DFT results

* hexagonal La2O3 (P-3m1), at 3 GPa: HSE06@PBE calculated electronic band gap 5.77 eV; vs experiment: La2O3 (P-3m1) at ambient pressure: band gap = 6.0 eV
* Zn<sub>6</sub>Cd<sub>2</sub>S<sub>7</sub>Se (P3m1, No. 156), (0001) plane strained biaxially by -1.6%: DFT-PBEsol atomic volume 20.4 Å³ per atom
* Nb<sub>3</sub>TaN<sub>4</sub> (P3m1, No. 156), at a pressure of 9 GPa: DFT (LDA) calculated electronic band gap 0.00 eV
* GaScN<sub>2</sub> (R-3m, No. 166), constrained to the ScInN<sub>2</sub> lattice: DFT-HSE06 calculated electronic band gap 2.59 eV
* RuCo2Si6 (P-3m1), +3% uniaxial strain along [0001]: TPSS electronic density of states near the Fermi level (within about 0.2 eV) 0.329 states/eV per atom
* ReVMo<sub>2</sub>S<sub>8</sub> (P-6m2, No. 187), (0001) plane strained biaxially by -2%: PBE+D3(BJ) lattice parameter a 3.088 Å, lattice parameter c 23.93 Å, crystal density 5.758 g/cc, mean nearest-neighbor separation 2.374 Å, shortest S nearest-neighbour distance 2.325 Å, longest S–neighbour distance in the first coordination sphere 2.397 Å
* SnSi2O6 (C222): MACE-MPA-0 (machine-learned potential) atomic volume 16.5 Å³ per atom
* NiSe (R3m, No. 160): DFT (LDA) electronic density of states near the Fermi level (within about 0.2 eV) 0.553 states/eV per atom
* InTi<sub>2</sub>C MAX phase: DFT (LDA) atomic volume 14.3 Å³ per atom
* AuPd (Pm-3m, No. 221): DFT-PBEsol (remark: without LO-TO splitting) maximum zone-center phonon frequency (no LO-TO splitting) 177 cm⁻¹
* TaN (P6<sub>3</sub>/mmc, No. 194): optB86b-vdW electronic density of states near the Fermi level (within about 0.2 eV) 0.167 states/eV per atom, average Fermi velocity 4.081 10⁵ m/s
* MoCoGe (P-62m): DFT (LDA) net magnetic moment μ 0.17 μB per atom
* alpha-cristobalite-like CO<sub>2</sub> (P4<sub>1</sub>2<sub>1</sub>2, No. 92): DFT (LDA) atomic volume 7.3 Å³ per atom; vs experiment: CO2 (Pa-3): volume = 14.82 Å³/atom (150 K, diffraction)
* NbVC<sub>2</sub> (P-6m2, No. 187): DFT-PBEsol bulk modulus B<sub>0</sub> 314 GPa
* Pb3SnTe4 (P4/mmm), -2.4% biaxial strain in the (001) plane: DFT-PBE (remark: doubtful: the gap is so narrow that the bands may be inverted) electron effective mass m* 0.12 m_e
* Cu2SnS3 (Cm), Imm2 order: DFT-PBEsol energy relative to the ordered Cc structure -0.442 meV per atom
* PdSeO<sub>3</sub>, two-dimensional crystal, biaxially strained in plane by +1.5%: DFT (LDA) calculated electronic band gap 1.24 eV
* B<sub>2</sub>NP (P3m1, No. 156), (11-20) plane strained biaxially by -1%: HSE06@PBE calculated electronic band gap 1.12 eV
* Ba2Si3 (Imm2), on the lattice of Ba2Ge3: DFT-PBE calculated electronic band gap 0.00 eV
* face-centered cubic Ag: DFT (LDA) bulk modulus B<sub>0</sub> 135 GPa; vs experiment: bulk modulus = 101 GPa
* AuSb2GaSe5 (P3m1): PW91 (remark: doubtful: it includes the strain energy of another functional's geometry) formation energy per atom -0.21 eV per atom
* tetragonal TiH<sub>2</sub>, (110) plane strained biaxially by -0.5%: PET-OMat-S (machine-learned potential) (remark: without LO-TO splitting) maximum zone-center phonon frequency (no LO-TO splitting) 1319 cm⁻¹
* MnCdS<sub>2</sub> (Cm, No. 8), under uniaxial strain of +1.2% in the [100] direction: DFT (LDA) largest local magnetic moment (spin contribution) 4.416 μ_B, ΔE vs. the undeformed cell 0.497 meV per atom, uniaxial stress (tension positive) 0.629 GPa
* PbZrO3 (Amm2), -3% biaxial strain in the (100) plane: DFT-PBEsol lowest Γ-point phonon frequency excluding acoustic modes (imaginary reported as negative) -121.5 cm⁻¹
* HgLiC<sub>12</sub> (P6/mmm, No. 191): DFT-r2SCAN atomic volume 12.0 Å³ per atom
* In2CS (P3m1), +2% biaxial strain in the (0001) plane: DFT-PBEsol strain component in the direction normal to (0001) -0.959 %
* Nb<sub>2</sub>ZrSnS<sub>8</sub> (P3m1, No. 156), (0001) plane strained biaxially by +0.8%: r2SCAN+D3(BJ)+SOC electronic density of states near the Fermi level (within about 0.4 eV) 0.344 states/eV per atom
* NbTa<sub>2</sub>TiN<sub>4</sub> (P2/m, No. 10): rSCAN electronic density of states near the Fermi level (within about 0.2 eV) 0.427 states/eV per atom
* PtFeB (Cm, No. 8): MACE-MPA-0 (machine-learned potential) Hill shear modulus 36.09 GPa, VRH Young's modulus 102.1 GPa
* Mo<sub>4</sub>S<sub>6</sub>SeTe (Pm, No. 6), at a pressure of 8 GPa: GFN1-xTB (tight binding) electron effective mass m* 0.80 m_e
* GaInN<sub>2</sub> (P3m1, No. 156), shear strain of +3.6% between the [0001] and [1-100] directions: DFT-r2SCAN (remark: without LO-TO splitting) maximum zone-center phonon frequency (no LO-TO splitting) 661 cm⁻¹
* NbScO<sub>4</sub> (P-4m2, No. 115): MS2 calculated electronic band gap 2.21 eV; vs experiment: NbScO4 (monoclinic wolframite-type, P2/c): band gap = 4.8 eV (powder, UV-vis diffuse reflectance)